NaGa(SeO3)2 (Pnma): theory against experiment

### Volume
| source | value | notes |
|---|---|---|
| r²SCAN | 12.99 Å³/atom | calculated |
| expt. | 12.87 Å³/atom | 173 K, diffraction |